Simulation summary

Compound	Symmetry	System	experiment	Method	Result
HfZr2	No. 12	(110) face	-	r²SCAN	work function Φ 3.5 eV
K3TiF7	No. 166	-	-	r²SCAN	net magnetic moment μ 0.0 μB per atom
0.6-µm-thick Al3InP4 layer doped at 1 × 10¹⁵ cm⁻³	-	-	-	PBEsol	formation energy relative to the binaries 8.6 meV atom⁻¹
WS2:Nb ([Nb] = 10^18.4 cm⁻³, growth temperature 900 °C, anion share 0)	-	-	-	our DFT code (r2SCAN)	base-10 logarithm of the hole concentration per cm³ 17.86; supersaturation of the dopant -0.811 eV
GdRu2GeC	No. 63	-	-	r²SCAN	max. atomic moment 7.00 μB; J_s 0.00 T; magnitude of the spin polarization at the Fermi level 0.0 %; min(E_non-FM) − E_FM -3 meV per magnetic atom
BaTaN2	P4/nmm	-	-	PBE	ΔH_f -1.0 eV/atom
Lu2Co4B4C2H	No. 38	no spin	-	r²SCAN	ΔH_f -0.4 eV/atom
hexagonal potassium antimonide	-	-	density 2.35 g/cm³ (hexagonal, calculated density)	r2SCAN+rVV10	ρ 2.36 g cm⁻³; energy above the convex hull of competing phases -67 meV atom⁻¹; cohesive energy E_c 1.94 eV/atom
hcp technetium	-	(10-10) face	Tc (P63/mmc): work function 4.58 eV (polycrystal)	PBE	work function Φ 4.5 eV
CN|Si3Ge1|CH3 at −2.5% strain with 22×10¹² electrons per cm²	-	-	-	our DFT code (LDA, rigid bands)	electric-field-induced band gap shift -126 meV
sodium tetrafluoroberyllate	No. 227	-	Na2BeF4 (P21/c): volume 12.51 Å³/atom (diffraction)	r²SCAN	volume 11 Å³/atom
Y2HfS5	No. 62	-	-	r²SCAN	ρ 5.29 g cm⁻³; energy above the convex hull of competing phases 12 meV atom⁻¹; cohesive energy E_c 5.84 eV/atom
ThP2	No. 11	-	-	r²SCAN	net magnetic moment μ 0.0 μB per atom
Cl|Si1Ge1Si2|F at +3% strain with 25×10¹² electrons per cm²	-	-	-	Quantum ESPRESSO (PBE, charged gate)	electric-field-induced band gap shift -11 meV; gate voltage V_g 1.48 V; t_CET 1.58 nm
cesium stannate	No. 63	-	-	vdW-DF-cx	volume 21 Å³/atom
H|Ge1Si1|CH3 at −3% strain with 16.5×10¹² holes per cm²	-	-	-	Quantum ESPRESSO (PBE, charged gate)	electric-field-induced band gap shift 62 meV